Crystal & Space group & System & Functional & Remark & Calculated E$_{gap}$ [eV] & measured \\
\hline
tetragonal Ba$_2$Sc$_2$P$_2$O & I4/mmm, tetragonal & - & HSE06 hybrid DFT & - & 0.0 & - \\
InGa3NP2As & Pmm2 & -1.5% biaxial strain in the (001) plane & optB86b-vdW & - & 0.0 & - \\
alpha-Ti & P63/mmc & +1.5% biaxial strain in the (10-10) plane, other dimensions held & HSE03 & - & 0.0 & unstrained Ti (P63/mmc): band gap = 0 eV (a metal, no gap) \\
monoclinic Li$_2$HgSiS$_2$Se$_2$ & C2, monoclinic & - & HSE06 hybrid DFT & - & 2.5 & - \\
monoclinic TiPt & P2$_1$/m, monoclinic & - & HSE06 hybrid DFT & - & 0.0 & - \\
orthorhombic BaCa$_2$S$_3$ & Immm, orthorhombic & - & DD-RSH-CAM & - & 3.5 & - \\
Si3C & R3m & at 7.5 GPa & DFT (PBEsol) & - & 0.0 & - \\
rhombohedral ordered Hg$_{0.2}$Zn$_{0.8}$Se$_{0.2}$Te$_{0.8}$ & R3m, rhombohedral & - & HISS+SOC & - & 0.8 & - \\
CoAu2CuSn2 & Immm & -1.5% uniaxial strain along [100] & PBEsol+SOC & not the ground state & 0.0 & - \\
rhombohedral ordered Mg$_{0.4}$Zn$_{0.6}$S$_{0.6}$Se$_{0.4}$ & R3m, rhombohedral & - & HISS+SOC & - & 3.3 & - \\
cubic TaIrTiAl & F-43m, cubic & - & OFR2 & not the ground state & 0.0 & - \\
monoclinic CsAuO$_2$ & C2/m, monoclinic & - & TASK & - & 1.6 & - \\